Computed values

PET-OMAD-S (machine-learned potential) gives Pb8STe7 (Pmmm) (remark: without LO-TO splitting) a highest phonon wavenumber at q = 0 (without LO–TO splitting) of 140 cm-1.
PET-OMat-S (machine-learned potential) gives Fe2PdPt (No. 47) (remark: without LO-TO splitting) a highest phonon wavenumber at q = 0 (without LO–TO splitting) of 225 cm-1.
MACE-MPA-0 (machine-learned potential) gives Pb2HfSnO6 (P4/mmm) (remark: without LO-TO splitting) a highest phonon wavenumber at q = 0 (without LO–TO splitting) of 716 cm-1.
PET-MAD-S 1.6+D3(BJ) (machine-learned potential) predicts that a 2D sheet of As2Te3 (+1.5% uniaxial strain along a shortest lattice vector, other dimensions held) (remark: without LO-TO splitting) has a highest phonon wavenumber at q = 0 (without LO–TO splitting) of 210 cm-1.
GGA-PBEsol predicts that O3SrTi (No. 38) (+0.8% uniaxial strain along [100]) (remark: without LO-TO splitting) has a highest phonon wavenumber at q = 0 (without LO–TO splitting) of 542 cm-1. Measurements on unstrained O3SrTi (cubic perovskite, Pm-3m) find a highest zone-centre phonon of 546 cm⁻¹ (earlier experimental reports).
MACE-MPA-0 (machine-learned potential) predicts that CsP2Sc2 (No. 139) (remark: doubtful: it relaxed to a cell whose proportions differ from the given one's by over 8%; without LO-TO splitting) has a highest phonon wavenumber at q = 0 (without LO–TO splitting) of 233 cm-1.
LCBOP (force field) predicts that a sheet of C (-2% uniaxial strain in its plane, at right angles to a shortest lattice vector) (remark: without LO-TO splitting) has a highest phonon wavenumber at q = 0 (without LO–TO splitting) of 1632 cm-1.
DFT-LDA predicts that a 2D sheet of Br2Mg (remark: without LO-TO splitting) has a highest phonon wavenumber at q = 0 (without LO–TO splitting) of 356 cm-1.
PET-MAD-S 1.6 (machine-learned potential) gives ordered Hf0.5Zr0.5B (No. 123) (remark: without LO-TO splitting) a highest phonon wavenumber at q = 0 (without LO–TO splitting) of 477 cm-1.
AM05 predicts that antiperovskite Ca3OPb (No. 221) (remark: without LO-TO splitting) has a highest phonon wavenumber at q = 0 (without LO–TO splitting) of 280 cm-1.
MACE-MPA-0 (machine-learned potential) gives BrClLi6O2 (No. 123) (+1.2% uniaxial strain along [001]) (remark: without LO-TO splitting) a highest phonon wavenumber at q = 0 (without LO–TO splitting) of 510 cm-1.
MACE-MPA-0 (machine-learned potential) gives Ba3HfO9Ti2 (No. 123) (remark: without LO-TO splitting) a highest phonon wavenumber at q = 0 (without LO–TO splitting) of 724 cm-1.
GFN1-xTB (tight binding) predicts that ordered Ge0.25Si0.75 (No. 160) (remark: without LO-TO splitting) has a highest phonon wavenumber at q = 0 (without LO–TO splitting) of 442 cm-1. As measured, Ge0.25Si0.75 (diamond-type random alloy, Fd-3m) has a highest zone-centre phonon of 502 cm⁻¹ (film, 300 K, Raman scattering).
GGA-PBE predicts that CSi3 (No. 160) (remark: without LO-TO splitting) has a highest phonon wavenumber at q = 0 (without LO–TO splitting) of 702 cm-1.
SevenNet-0 (machine-learned potential) gives ordered CsI0.5Br0.5 (No. 225) (+1.6% biaxial strain in the (001) plane) (remark: without LO-TO splitting) a highest phonon wavenumber at q = 0 (without LO–TO splitting) of 62 cm-1.
GFN1-xTB (tight binding) predicts that hcp Ru (P63/mmc) (at 2 GPa) (remark: without LO-TO splitting) has a highest phonon wavenumber at q = 0 (without LO–TO splitting) of 209 cm-1.